Simulation summary

monoclinic rubidium sodium zinc sulfide RbNaZnS2 in C2/c by HSE => volume 25.8 Å³ per atom
rhombohedral Ti-Mo-Co compound Ti3MoCo4 in R-3m by EAM (force field) => volume 14.0 Å³ per atom
KHg2Cl5 in Immm by vdW-DF-cx (remark: doubtful: it relaxed to a cell whose proportions differ from the given one's by over 8%) => formation energy -1.23 eV per atom
NbAs6O12 in R-3 by vdW-DF2 => volume 15.6 Å³ per atom
rhombohedral samarium silver telluride SmAgTe2 in R-3m by PBEsol+SOC => computed band gap 0.00 eV
tetragonal Zr-Ta-Cu compound Zr2TaCu3 in P4/mmm by HSE (remark: doubtful: the cells may be in different spin or electronic states, so their differences needn't come from the stated change) => density of states within about 0.2 eV of the Fermi level 0.856 states/eV per atom
KSnAs in P63mc, -2% biaxial strain in the (10-10) plane by GW (G0W0 from PBEsol) => computed band gap 0.52 eV [experiment: unstrained KSnAs (P63mc): band gap = 0.65 eV (powder, diffuse reflectance)]
tetragonal Rb4NaInLi2Te4 in I-42m by TASK => mean electron effective mass 0.81 electron masses
NpOs2 in Fd-3m by GGA-PBEsol => bulk modulus 250 GPa
triclinic C8H6N2O2S4 in P-1 by HSE06+D3 => computed smallest direct gap 2.047 eV, hole mass (harmonic mean over directions) 0.887 m_e
cubic palladium selenide PdSe in Fm-3m by HSE (remark: doubtful: it includes the strain energy of another functional's geometry) => energy relative to the R-3m structure -7.34 meV/atom
rhombohedral La2CF2 in R-3m by r2SCAN+D3(BJ) => formation energy -2.52 eV per atom
beta-cristobalite SiO2 in I-42d, under +4.5% shear between [100] and [001] by HSE => mean electron effective mass 0.56 electron masses [experiment: SiO2 (amorphous): electron mass = 0.5 m_e (film, tunnelling effective mass, thermally grown thin oxide, Fowler-Nordheim tunnelling)]
monoclinic Co-Ni-Al compound Co3NiAl2 in Cm, -1.6% equibiaxial strain in (100) by MACE-MPA-0 (machine-learned potential) => volume 11.6 Å³ per atom
tetragonal C2HgN2 in I-42d, pressure: 6 GPa by LDA => computed band gap 4.06 eV
VCoSi in R-3m by r2SCAN-L => formation energy -0.15 eV per atom
rhombohedral Sr2AsCl in R-3m by LDA => volume 28.5 Å³ per atom
GaAlSe2 in P-6m2, -1% biaxial strain in the (0001) plane by HSE06+D3 => onset of strong absorption (10 per μm) 3.605 eV, reflectance at 589 nm 20.41 %, refractive index at 589 nm 2.648, extinction coefficient at 589 nm 0.000, refractive index at 193 nm 2.410, extinction coefficient at 193 nm 2.266
PbHgTe2 in C2/m, C2/m order by r²SCAN => formation energy -0.25 eV per atom
monoclinic tantalum niobium nitride TaNbN in Cm, +1.5% equibiaxial strain in (001) by PET-OMAD-S (machine-learned potential) => volume 13.4 Å³ per atom
monoclinic Cd-Zn compound Cd3Zn8 in C2/m by r²SCAN (remark: doubtful: it relaxed to a cell whose proportions differ from the given one's by over 8%) => volume 16.9 Å³ per atom
monoclinic ordered In2SSe1.5Te0.5 in Pm by rev-vdW-DF2 => lowest optical phonon at the zone centre (negative if imaginary) -27.86 cm⁻¹, reflectance at 589 nm 35.55 %, refractive index at 589 nm 3.770, extinction coefficient at 589 nm 0.801, refractive index at 193 nm 1.660, extinction coefficient at 193 nm 2.113
cubic Cr-In compound Cr3In in Pm-3n by GGA-PBEsol (remark: without LO-TO splitting) => highest zone-center phonon frequency 292 cm⁻¹
tetragonal nickel oxide NiO in I4/m, at the lattice parameters of ZnO by PBEsol+DMFT => largest lasting moment of a d shell in the paramagnet 1.913 μB, largest instantaneous moment of a d shell 1.938 μB